Compound  Space group  experiment  Functional  net magnetization [μB/atom]
Mn6AlB2  I4/mcm, no. 140  -  r²SCAN  0.00
Heusler Co2MnGa  -  saturation moment per atom = 1 μB (L21 full Heusler, single crystal, SQUID magnetometry)  r²SCAN  1.10